Calculated properties

CaF6He2Ti (Fm-3m) / LDA / V/N: 13 A^3/atom
Ge5S2Se2Te (R3m) / HSE06 / V/N: 23 A^3/atom
ordered Sn0.125Si0.875 (P-4m2), -1% isotropic strain within the (001) plane / PBEsol / V/N: 21 A^3/atom
CGaTaTi (P-3m1), +3% isotropic strain within the (0001) plane / HISS / V/N: 14 A^3/atom
CaF2-type Al2Pt / PBEsol / V/N: 17 A^3/atom [observed: volume 17.20 Å³/atom (diffraction)]
HfZrTiS6 (P3m1), +1.5% uniaxial strain along [11-20] / PET-OMat-S+D3(BJ) (machine-learned potential) / V/N: 21 A^3/atom
AsCdK (P4/nmm) / PBEsol+D3(BJ) / V/N: 25 A^3/atom
α-Ti (P63/mmc) / r²SCAN / V/N: 17 A^3/atom [observed: volume 17.64 Å³/atom (diffraction)]